Simulation summary

1. orthorhombic ZnSiN2 [Pna21]: PET-MAD-S 1.6 (machine-learned potential) E_f -1.00 eV/atom
2. orthorhombic RuPdNiSi6 [Imm2]: DFT (PBEsol) E_f -0.41 eV/atom
3. orthorhombic LiC [Immm], +2% biaxial strain in the (010) plane: DFT (PBEsol) effective mass of electrons 0.60 m0
4. anatase-type ZrO2 [I41/amd]: HSE06 hybrid DFT calculated direct band gap 5.749 eV; vs measured: ZrO2 (monoclinic, P21/c): smallest direct gap = 5.3 eV (electron energy loss spectroscopy)